Ti4MoC5 [I4/m, No. 87]
functional: r2SCAN
calculated bandgap energy: 0.00 eV

BaGe2P2 [I41/amd, No. 141]
functional: r2SCAN
volume per atom: 25.0 Å³/atom
experiment: BaGe2P2 (P42mc): volume = 24.66 Å³/atom (diffraction)

antifluorite Rb2O
functional: r2SCAN
theoretical density: 4.04 g cm⁻³
energy relative to competing phases: -129 meV/atom
cohesive energy: 2.50 eV atom⁻¹
experiment: density = 4 g/cm³, cohesive energy = 179.8 kcal/mol (experimental atomization energy per formula unit)

zircon-type LuAsO4
functional: r2SCAN
formation energy per atom: -2.56 eV atom⁻¹

Y2WMoN6 [Pc, No. 7], start: r²SCAN
functional: G0W0@r2SCAN
lowest direct r2SCAN+G0W0 bandgap: 2.11 eV
smallest vertical gap minus band gap by single-shot GW on r2SCAN orbitals: 0.08 eV

CsAlCl4 [I-4, No. 82]
functional: r2SCAN
volume per atom: 31.2 Å³/atom
experiment: CsAlCl4 (Pnma): volume = 32.35 Å³/atom (diffraction)

FeOF [Pmmn]
functional: r2SCAN+rVV10
formation energy per atom: -2.06 eV atom⁻¹

Rb3RhH4 [I4/mmm]
functional: r2SCAN
formation energy per atom: -0.29 eV atom⁻¹